C₆H₅N₃ (space group Pna2₁, orthorhombic) | r2SCAN | total magnetic moment per atom: 0.00 μB/atom
BaGdCl₅ (space group C2/c, monoclinic) | r²SCAN+rVV10 (remark: the magnetic order is undecided) | total magnetic moment per atom: 1.00 μB/atom
Cs₁₂Hg₁₁ZnSb₁₂Se₃₆ (space group Cm, monoclinic) | HSEsol | total magnetic moment per atom: 0.00 μB/atom
SrV₁₀O₁₅ (space group Cmce, orthorhombic) | r2SCAN (remark: the magnetic order is undecided) | total magnetic moment per atom: 0.15 μB/atom
Zr₅Sn₃ (space group P6₃/mcm, hexagonal) | LDA | total magnetic moment per atom: 0.00 μB/atom
K24Ag7LaF48 (space group P-1) | r2SCAN (remark: the magnetic order is undecided) | total magnetic moment per atom: 0.07 μB/atom
Ca₂FeMoO₆ (space group P2₁/c, monoclinic) | HSE06 | total magnetic moment per atom: 0.40 μB/atom [expt.: saturation moment per atom = 0.37 μB (monoclinic double perovskite, ceramic, SQUID magnetometry)]
LuGe₂ (space group Cmcm, orthorhombic) | r2SCAN | total magnetic moment per atom: 0.00 μB/atom
Ag₂BeSnS₄ (space group I-42m, tetragonal) | r2SCAN | total magnetic moment per atom: 0.00 μB/atom
β-GeTe | vdW-DF3-opt2 | total magnetic moment per atom: 0.00 μB/atom
tellurobismuthite (Bi₂Te₃) | r²SCANh | total magnetic moment per atom: 0.00 μB/atom
Nd₅Tl₂Te₂ (space group Cmce, orthorhombic) | r²SCAN+rVV10 (remark: 4f moments left out) | total magnetic moment per atom: 0.32 μB/atom
Nd₃Zn₄Si₄ (space group Immm, orthorhombic) | r2SCAN (remark: 4f moments left out) | total magnetic moment per atom: 0.00 μB/atom
NaNdPt4 (space group F-43m) | r²SCAN+rVV10 (remark: 4f moments left out) | total magnetic moment per atom: 0.00 μB/atom
Sr₂Hf₃O₈ (space group C2/m, monoclinic) | B3LYP | total magnetic moment per atom: 0.00 μB/atom
NaTaO₃ (space group R3c, rhombohedral) | r2SCAN | total magnetic moment per atom: 0.00 μB/atom